CaInI3 (calcium indium iodide) in Cmcm, #63 by r2SCAN+rVV10 -> volume per atom 38.8 Å³/atom
Sc2V5O8 (scandium vanadium oxide) in C222, #21 by r2SCAN+U -> volume per atom 10.7 Å³/atom
SrSmAl8 in C2/m by r2SCAN -> volume per atom 21.1 Å³/atom
Sr3CoO5 (strontium cobalt oxide) in I4/mcm, #140 by r2SCAN+U -> volume per atom 14.7 Å³/atom
Cs2SrHgBr6 (cesium strontium mercury bromide) in Fm-3m, #225 by r2SCAN+rVV10 -> volume per atom 37.6 Å³/atom
Nd(OH)3·H2O in P21/m, #11 by r2SCAN -> volume per atom 9.1 Å³/atom
Ni3MnCl8 (nickel manganese chloride) in R-3m, #166 by r2SCAN+U -> volume per atom 21.3 Å³/atom
MoMn2B4 (molybdenum manganese boride) in Immm, #71 by r2SCAN -> volume per atom 8.5 Å³/atom
V2WReB4 (vanadium tungsten rhenium boride) in Imm2, #44 by PBE -> volume per atom 9.7 Å³/atom
MgBe2F6 (magnesium beryllium fluoride) in C2, #5 by HSE06 -> volume per atom 13.9 Å³/atom
YPtSi (yttrium platinum silicide) in P-6m2, #187 by r2SCAN -> volume per atom 19.9 Å³/atom
Zr3Nb2Ge3B in P63/mcm by r2SCAN -> volume per atom 16.8 Å³/atom
Sr2FeO3Br in P4/nmm, #129 by r2SCAN+U+rVV10 -> volume per atom 16.7 Å³/atom [measured: volume 16.72 Å³/atom (diffraction)]
Fe2As (iron arsenide) in Pbcm, #57 by r2SCAN -> volume per atom 13.3 Å³/atom [measured: Fe2As (P4/nmm): volume 13.10 Å³/atom (diffraction)]
AuSi2P3 in Cc, #9 by r2SCAN -> volume per atom 19.1 Å³/atom
Li2GaBO4 in C2221 by r2SCAN -> volume per atom 9.1 Å³/atom
CoCl2 in P42/nmc by r2SCAN+U+rVV10 -> volume per atom 23.7 Å³/atom [measured: CoCl2 (R-3m): volume 21.09 Å³/atom (diffraction)]
CdIn2S4 in Fd-3m by HSE06 -> volume per atom 23.2 Å³/atom [measured: volume 22.48 Å³/atom (diffraction)]
Ti2AuZn intermetallic in I4/mmm, #139 by r2SCAN -> volume per atom 16.1 Å³/atom
Li2CdSe2 (lithium cadmium selenide) in P3m1, #156 by r2SCAN+rVV10 -> volume per atom 21.0 Å³/atom
GaTaO4 in Pc by r2SCAN+rVV10 -> volume per atom 10.1 Å³/atom
CoTiO2(OH)3 in P1, #1, treated as non-magnetic by r2SCAN+rVV10 -> volume per atom 8.5 Å³/atom
BaSbO2Cl in Cmcm, #63 by optB86b-vdW -> volume per atom 20.7 Å³/atom [measured: volume 20.63 Å³/atom (diffraction)]
Mg4Te3S in I-42m, #121 by HSEsol -> volume per atom 30.0 Å³/atom